Q: What does HSE06 give for BaYZn4 in C2/m?
A: The average volume per atom is 24.5 A^3/atom.

Task: estimate the PBEsol result for CuAl5 in P-1.
Answer: average volume per atom 15.2 A^3/atom

Q: What does PBEsol give for tetragonal scheelite BiVO4 in I41/a (-1.5% biaxial strain in the (110) plane)?
A: The average volume per atom is 12.4 A^3/atom.
As measured, unstrained BiVO4 (Pbcn) has a volume of 13.51 Å³/atom (diffraction).

Task: estimate the r2SCAN result for barium monoferrite (BaFe2S4) in I4/m.
Answer: average volume per atom 23.0 A^3/atom

Task: estimate the HISS result for NbV2 in Fd-3m.
Answer: average volume per atom 14.7 A^3/atom

Q: What does MACE-MPA-0 (machine-learned potential) give for MgYZn2Pb in I-4m2?
A: The average volume per atom is 22.2 A^3/atom.

Task: estimate the LDA result for ordered Sn0.5Ge0.5S0.25Se0.75 in Pm.
Answer: average volume per atom 23.1 A^3/atom

Task: estimate the HISS result for Ba3In2As3P in C2 (at 4 GPa).
Answer: average volume per atom 29.2 A^3/atom

Task: estimate the SevenNet-0 (machine-learned potential) result for GeO2 in Pna21 (+0.5% uniaxial strain along [100]).
Answer: average volume per atom 16.3 A^3/atom
In experiments on unstrained GeO2 (P42/mnm), the volume is 9.26 Å³/atom (diffraction).

Task: estimate the LDA result for MgY2HfO6 in R-3.
Answer: average volume per atom 12.0 A^3/atom

Task: estimate the optB88-vdW result for CaRh3SiGe in P-6m2.
Answer: average volume per atom 16.9 A^3/atom

Q: What does PBEsol give for ScNiAs in F-43m?
A: The average volume per atom is 15.9 A^3/atom.

Q: What does PBEsol give for La2CoSn in R3m ((11-20)-plane biaxial strain: -0.8%)?
A: The average volume per atom is 23.7 A^3/atom.

Q: What does r2SCAN give for Cs2GeF4Br2 in I4/mmm?
A: The average volume per atom is 28.9 A^3/atom.

Q: What does r2SCAN+D3(BJ) give for TaNbO2Br4I2 in Cm (+1.6% uniaxial strain along [001])?
A: The average volume per atom is 28.3 A^3/atom.

Task: estimate the HSE06 result for NbIrNiZn in I-4m2.
Answer: average volume per atom 13.9 A^3/atom